Li(XeF$_2$)$_3$(AsF$_6$) in P2$_1$, no. 4
functional: r2SCAN+rVV10
mean atomic volume: 17.3 A^3/atom

ZrNb$_2$C$_2$ in Immm, no. 71
functional: DFT-r2SCAN
mean atomic volume: 14.2 A^3/atom

ordered Mg$_{0.25}$Cd$_{0.75}$S in P-43m, no. 215
functional: r2SCAN+rVV10
mean atomic volume: 24.4 A^3/atom

Zr0.733Ta0.267C in Fm-3m, random alloy
functional: DFT-r2SCAN
mean atomic volume: 12.5 A^3/atom

ScRhSi in Pnma
functional: DFT-r2SCAN
mean atomic volume: 15.9 A^3/atom

Pd$_{0.25}$Rh$_{0.75}$Si in Pnma, no. 62, random alloy
functional: DFT-r2SCAN
mean atomic volume: 14.0 A^3/atom

Cu0.125Ag0.875GaS2 in I-42d, random alloy
functional: DFT-r2SCAN
mean atomic volume: 21.1 A^3/atom

NiFeB in I4/mcm, no. 140, random alloy
functional: DFT-r2SCAN
mean atomic volume: 8.9 A^3/atom

AgGa0.9Al0.1O2 in R-3m, random alloy
functional: DFT-r2SCAN
mean atomic volume: 11.9 A^3/atom

Y6CN2 in C2/m
functional: r2SCAN+rVV10
mean atomic volume: 21.6 A^3/atom

La$_{0.75}$Sr$_{0.25}$Pd$_2$Ge$_2$ in I4/mmm, no. 139, random alloy
functional: DFT-r2SCAN
mean atomic volume: 19.6 A^3/atom

NaAgCl$_4$ in P2$_1$/c, no. 14
functional: r2SCAN+rVV10
mean atomic volume: 24.1 A^3/atom

TiNb$_2$O$_7$ in Cm, no. 8
functional: DFT-r2SCAN
mean atomic volume: 13.4 A^3/atom

weberite-type Y$_3$TaO$_7$ in C222$_1$, no. 20
functional: DFT-r2SCAN
mean atomic volume: 13.3 A^3/atom
lab value: volume = 13.17 Å³/atom (diffraction)

NASICON-type CaTi$_4$(PO$_4$)$_6$
functional: DFT-r2SCAN
mean atomic volume: 12.8 A^3/atom

Pb$_{15}$TiO$_{17}$ in Pmm2, no. 25
functional: r2SCAN+rVV10
mean atomic volume: 18.6 A^3/atom